Calculated properties

Y₂BiC₂ [No. 139]; rMS-RPBEl; formation energy 0.24 eV atom⁻¹
FePdSe₄ [No. 12], spin spiral with a rotation angle of 120°; rev-vdW-DF2; net spin moment 0.00 μ_B/atom
Co₄PtCu [No. 25]; EAM (force field); incompressibility 177 GPa
Ba2MgS2Br2 [I4/mmm], +2.4% biaxial strain in the (001) plane; r²SCAN; E_strained − E_unstrained 8.448 meV atom⁻¹; half-trace of the in-plane stress tensor (compression negative) 1.897 GPa
KCN [No. 160], pressure: 20 GPa; HSE; volume change -34.13 %
C₆H₁₈Cr₂N₁₂ [No. 148], pressure: 2 GPa; r²SCAN+rVV10 (remark: without LO-TO splitting); ω_max(Γ) 3514 cm-1
Pb3HgS2Se2 [R3m]; r²SCAN (remark: doubtful); me* 0.24 m_e
Ti2Ru3Ni2Al3 [P4mm]; PET-OMat-S (machine-learned potential); incompressibility 180 GPa
CdSr₂RhO₅ [No. 71], (001) plane strained biaxially by -1.5%; r²SCAN; first-shell Cd bond distance (max.) 2.917 angstrom; lattice strain perpendicular to the (001) planes 0.809 %
Ni₃Co [No. 194], (0001) plane strained biaxially by +2.4%; MS-B86bl (remark: doubtful: the cells may be in different spin or electronic states, so their differences needn't come from the stated change); net spin moment 1.01 μ_B/atom; vs experimental value: unstrained Ni3Co (Fm-3m): saturation moment per atom 0.9 μB (extrapolated to 0 K and infinite field, magnetic induction)
NbAg₅ [No. 123]; HSE; average DOS within approximately ±0.2 eV of the Fermi level 0.496 states/eV per atom
C5FeO5 [C2/c], -2% biaxial strain in the (001) plane; PET-OMat-S+D3(BJ) (machine-learned potential); E_strained − E_unstrained 0.671 meV atom⁻¹; half-trace of the in-plane stress tensor (compression negative) -0.287 GPa
TiOF2 [Cmmm], on the lattice of NbOF2; MACE-MPA-0 (machine-learned potential); incompressibility 58 GPa
K₂Se₅ [No. 12]; MACE-MPA-0 (machine-learned potential); formation energy -0.58 eV atom⁻¹
Al₇PN₂Sb₄ [No. 160]; HSE; average DOS within approximately ±0.4 eV of the Fermi level 0.070 states/eV per atom
Y₂Zr₆SO [No. 225]; GGA-PBEsol; formation energy -0.91 eV atom⁻¹
AsOF [Cc], +2% biaxial strain in the (100) plane; r²SCAN+D3(BJ); cell volume per atom 16.8 Å³/atom
LaCoSiP [No. 129], with the lattice vectors of LaIrSiP; PET-OMat-S (machine-learned potential); incompressibility 68 GPa
YMnCuAs2 [I-4m2]; RPA@PBEsol (remark: not the ground state; doubtful: it includes the strain energy of another functional's geometry); formation energy -0.63 eV atom⁻¹
CuHfO₃ [No. 148]; MACE-MPA-0 (machine-learned potential); second-order elastic constant C11 198.6 GPa; second-order elastic constant C12 200.6 GPa; second-order elastic constant C13 96.15 GPa; second-order elastic constant C33 203.2 GPa; second-order elastic constant C44 -71.99 GPa
HfZrS2Se2 [C2/m]; HSE06+D3(BJ); calculated band gap 1.15 eV
In4GaAs5 [I-4]; AM05 (remark: doubtful: it includes the strain energy of another functional's geometry); formation energy -0.23 eV atom⁻¹
Cu₂TiSe₂Te [No. 44], (001) plane strained biaxially by -3%; SCAN+rVV10; me* 0.96 m_e
BiTiF₆ [No. 148], ε_[0001] = +0.75%, uniaxial; GGA-PBEsol; net spin moment 0.12 μ_B/atom
BiTlF₆ [No. 148]; GGA-PBEsol (remark: doubtful: it relaxed to a cell whose proportions differ from the given one's by over 8%); hole effective mass (harmonic mean over directions) 1.156 m_e; GH 10.02 GPa; E_VRH 21.39 GPa; second-order elastic constant C11 17.74 GPa; second-order elastic constant C12 -5.32 GPa
InB3P3As [Cm], +0.5% biaxial strain in the (001) plane; r²SCAN (remark: doubtful: the gap is so narrow that the bands may be crossed or inverted); calculated minimum direct band gap 0.449 eV
Sc₃InAlN₅ [No. 160], pressure: 4 GPa; GGA-PBEsol; calculated band gap 0.79 eV
W3MoO12 [I4mm], +2% biaxial strain in the (110) plane; GGA-PBEsol; cell volume per atom 14.3 Å³/atom
sudovikovite (PtSe₂), ε_[112̄0] = -1%, uniaxial; r²SCAN+D3(BJ); cell volume per atom 21.0 Å³/atom; vs experimental value: unstrained PtSe2 (P-3m1): volume 20.18 Å³/atom (diffraction)
Mg₂Cr₂O₇ [No. 12], up-up-down magnetic order; BLYP+U; net spin moment 0.06 μ_B/atom
Ni₂CuTi₅ [No. 44], with the lattice vectors of Ni₂CuAl₅; r²SCAN+rVV10; average DOS within approximately ±0.2 eV of the Fermi level 1.214 states/eV per atom
Ta₃MnFe₂ [No. 123]; TM (remark: doubtful); average DOS within approximately ±0.2 eV of the Fermi level 0.607 states/eV per atom; maximum atom-resolved spin moment 1.182 μB